trirutile CoSb2O6: theory against experiment

### Band gap
| source | value | notes |
|---|---|---|
| lab | 1.82 eV | optical gap, powder, UV-visible spectroscopy |
| PBE | 0.00 eV | calculated |
| LDA | 0.00 eV | calculated |
| PBE0 | 2.74 eV | calculated |
| RPBE | 0.00 eV | calculated |
| HSE06 | 1.87 eV | calculated |
| rVV10 | 0.00 eV | calculated |
| PBEsol | 0.00 eV | calculated |
| BEEF-vdW | 0.00 eV | calculated |
| r²SCAN | 0.11 eV | calculated |
| vdW-DF2 | 0.00 eV | calculated |
| revPBE | 0.00 eV | calculated |
| r2SCAN+rVV10, corrected for spin-orbit coupling | 0.12 eV | calculated |
| LAK | 0.12 eV | calculated |
| r2SCAN+rVV10 | 0.11 eV | calculated |

### Lattice constant c
| source | value | notes |
|---|---|---|
| lab | 9.276 Å | powder, neutron diffraction |
| lab | 9.28 Å | trirutile |
| lab | 9.25 Å | trirutile |
| lab | 9.276 Å | trirutile |
| r2SCAN+U | 9.327 Å | calculated |
| BLYP | 9.562 Å | calculated |
| HSE06 | 9.282 Å | calculated |
| optB88-vdW | 9.482 Å | calculated |
| vdW-DF2 | 9.691 Å | calculated |
| PBEsol | 9.378 Å | calculated |
| PBE | 9.466 Å | calculated |
| LDA | 9.308 Å | calculated |
| r²SCAN | 9.328 Å | calculated |
| AM05 | 9.377 Å | calculated |
| PBE0 | 9.283 Å | calculated |
| r2SCAN0 | 9.231 Å | calculated |
| revPBE | 9.498 Å | calculated |
| HSEsol | 9.228 Å | calculated |

### Volume
| source | value | notes |
|---|---|---|
| lab | 11.14 Å³/atom | diffraction |
| PBE0 | 11.22 Å³/atom | calculated |
| r2SCAN+U | 11.31 Å³/atom | calculated |
| AM05 | 11.38 Å³/atom | calculated |
| PBE | 11.74 Å³/atom | calculated |
| HSEsol | 10.97 Å³/atom | calculated |
| r2SCAN+U+rVV10 | 11.22 Å³/atom | calculated |
| PBEsol | 11.31 Å³/atom | calculated |
| HSE06 | 11.23 Å³/atom | calculated |
| SevenNet-l3i5 (machine-learned potential) | 11.7 Å³/atom | calculated |
| vdW-DF-cx | 11.41 Å³/atom | calculated |
| r²SCAN | 11.26 Å³/atom | calculated |
| MACE-MPA-0 (machine-learned potential) | 11.71 Å³/atom | calculated |
| PBE+U | 11.69 Å³/atom | calculated |
| LDA | 10.99 Å³/atom | calculated |

### Lattice constant a
| source | value | notes |
|---|---|---|
| lab | 4.64 Å | trirutile |
| lab | 4.649 Å | trirutile |
| lab | 4.65 Å | trirutile |
| PBE0 | 4.665 Å | calculated |
| r2SCAN+D4 | 4.649 Å | calculated |
| PBEsol | 4.66 Å | calculated |
| LDA | 4.61 Å | calculated |
| B3LYP | 4.71 Å | calculated |
| r2SCAN+U | 4.671 Å | calculated |
| r2SCAN0 | 4.634 Å | calculated |
| BLYP | 4.777 Å | calculated |
| r2SCANh | 4.651 Å | calculated |
| r²SCAN | 4.662 Å | calculated |
| r2SCAN+rVV10 | 4.646 Å | calculated |
| HSE06 | 4.667 Å | calculated |
| PBE | 4.724 Å | calculated |
| vdW-DF3-opt2 | 4.68 Å | calculated |